Simulation summary

At the AM05 level, GaAl6N7 (No. 160) (+3% isotropic strain within the (0001) plane) shows a calculated smallest direct gap of 2.953 eV.

According to HSE06@PBE, BaPbZr2O6 (Amm2) (at 9 GPa) has a calculated smallest direct gap of 5.282 eV.

According to PBE, InB4Ge (No. 47) has a density of 5.713 g/cm³, a mean distance to the nearest neighbour of 2.085 Å, a lattice constant a of 3.103 Å, a lattice constant b of 4.011 Å, a lattice constant c of 5.388 Å and a mean distance from the In site to its 12 nearest neighbours of 2.696 Å.

At the PBE level, Al2CS (No. 156) (remark: doubtful) shows a hole mass (harmonic mean over directions) of 0.522 m_e.

At the PBEsol level, Ti2RuCu (No. 123) shows a volume of 14 Å³/atom.

According to rSCAN, NaLi2F3 (No. 139) (remark: doubtful: it includes the strain energy of another functional's geometry) has a formation energy of -3.0 eV/atom.

According to GFN1-xTB (tight binding), Al4PAs3 (No. 9) has a shear modulus (Hill average) of 30.59 GPa, a Young's modulus (Hill average) of 79.86 GPa, a highest zone-centre vibration of the computed cell of 402.9 cm⁻¹ and an energy relative to the Cm order with 42% unlike pairs of -0.097 meV/atom.

According to r²SCAN, cubic NaTaO3 (Pm-3m) (+3% uniaxial strain along [001]) has an energy relative to the unstrained cell of 13.96 meV/atom and a uniaxial stress, positive in tension of 11.91 GPa.

According to RPBE, tetragonal NbRu (remark: without LO-TO splitting) has a highest zone-center phonon frequency of 148 cm-1.

According to PBE, PtSi4 (P4/nbm) (-3% uniaxial strain along [100]) (remark: doubtful: the k-mesh, or the interpolation on it, may be too coarse) has a density of states within about 0.2 eV of the Fermi level of 0.299 states/eV per atom.

According to PBE, Li4LaNbN4 (P2/m) has a mean electron effective mass of 0.53 m_e.

According to SevenNet-l3i5+D3(BJ) (machine-learned potential), In5Al3P4As4 (No. 8) has a shear modulus (Hill average) of 30.02 GPa, a Young's modulus (Hill average) of 77.51 GPa, a Poisson's ratio (Hill average) of 0.291, a Vickers hardness (empirical estimate) of 4.533 GPa, a longitudinal speed of sound in a polycrystal of 4.745 km/s and a transverse speed of sound in a polycrystal of 2.576 km/s.

According to PBEsol, Ti4NiP (P4/mcc) (-1.5% biaxial strain in the (100) plane) (remark: doubtful) has a mean in-plane stress, positive in tension of -3.247 GPa.

According to PET-OMat-S (machine-learned potential), PbFe2SnO6 (No. 123) (remark: without LO-TO splitting) has a highest zone-center phonon frequency of 566 cm-1.

At the r²SCAN level, MgZn5S6 (Cm) shows a formation energy of -1.1 eV/atom.

At the LDA level, tungsten disulfide (No. 194) (+4.5% isotropic strain within the (0001) plane) shows a calculated band gap of 0.4 eV. As measured, WS2 (layered van der Waals crystal, P63/mmc) has a band gap of 1.4 eV (300 K, ionic liquid-gated ambipolar transistor transfer curves).